1. monoclinic Fe3Ni5 in #10: EAM (force field) elastic Debye temperature θD 396.4 K
2. orthorhombic Sn4CGe3 in #38: mBEEF (remark: doubtful: it includes the strain energy of another functional's geometry) heat of formation 0.54 eV atom⁻¹
3. tetragonal LaCo2Ge2 in #139: DFT-r2SCAN lowest optical-branch frequency at the BZ center (negative for an imaginary mode) 128.5 cm⁻¹
4. hexagonal VIrCo in #194: DFT-PBEsol heat of formation -0.40 eV atom⁻¹
5. ScLaPt2Al2 in P-3m1: SevenNet-l3i5 (machine-learned potential) bulk modulus B 92 GPa
6. NaCl-type barium selenide: DD-r2SCANH calculated energy gap 3.54 eV [observed: band gap 3.42 eV (NaCl type, single crystal, 2 K, indirect, X conduction band to Gamma valence band)]
7. rhombohedral KBe2BO3F2 in #155: DFT-PBEsol cell volume per atom 11.8 A^3/atom [observed: volume 11.78 Å³/atom (diffraction)]
8. tetragonal Pd8Zn in #139: DFT-HSE06 calculated energy gap 0.00 eV
9. cubic LaYAgZn in #216: mBEEF cell volume per atom 25.4 A^3/atom
10. orthorhombic TiSi3C4 in #25: DFT-PBEsol hole effective mass (harmonic mean over directions) 1.053 mₑ, shear modulus (VRH average) 105.8 GPa, E_VRH 270.8 GPa, Poisson's ratio (Voigt–Reuss–Hill average) 0.279, longitudinal sound speed in the polycrystalline material 10.07 km s⁻¹
11. BaPt3Cu2 in P6/mmm: HSEsol mean density of states in a window of roughly ±0.2 eV centred on EF 0.212 states/eV per atom
12. CuPt in R-3m: DFT-PBEsol mean density of states in a window of roughly ±0.2 eV centred on EF 0.550 states/eV per atom, average Fermi velocity 6.091 10⁵ m/s
13. monoclinic InCl2Br in #12: r2SCAN+D3(BJ) calculated energy gap 3.62 eV
14. BaSrS2O8 in R-3: MS-PBEl hole effective mass (harmonic mean over directions) 2.721 mₑ
15. hexagonal Ru7Ir in #187: vdW-DF2 mean density of states in a window of roughly ±0.2 eV centred on EF 0.951 states/eV per atom
16. O3-type sodium cobalt oxide: DFT-PBEsol (remark: without LO-TO splitting) highest-frequency Γ mode without LO–TO splitting 577 cm⁻¹ [observed: highest zone-centre phonon 586 cm⁻¹ (powder, Raman scattering)]
17. tetragonal ZrTiSi in #139: OFR2 cell volume per atom 17.3 A^3/atom
18. Ca2AuO2Br in R-3m, -4.5% biaxial strain in the (0001) plane: SevenNet-0 (machine-learned potential) cell volume per atom 19.4 A^3/atom
19. tetragonal Fe5Al4Si in #123, (110) in-plane biaxial strain of -1.5%: DFT-HSE06 (remark: doubtful: it relaxed to a cell whose proportions differ from the given one's by over 8%) cell volume per atom 11.7 A^3/atom
20. Ca3LaPd2Zn4 in C2: DFT-PBEsol bulk modulus B 58 GPa
21. Al2Se5 in I4/m, +0.5% biaxial strain in the (001) plane: DFT-PBEsol (remark: without LO-TO splitting) highest-frequency Γ mode without LO–TO splitting 400 cm⁻¹
22. cubic trinickel silicide in #221, uniaxial [110] strain of +2%, laterally clamped: DFT-HSE06 (remark: without LO-TO splitting) highest-frequency Γ mode without LO–TO splitting 324 cm⁻¹
23. AgHg2InSe4 in I-42m: SevenNet-l3i5 (machine-learned potential) lowest optical-branch frequency at the BZ center (negative for an imaginary mode) 22.80 cm⁻¹
24. tetragonal Ag8In in #139: mBEEF calculated energy gap 0.00 eV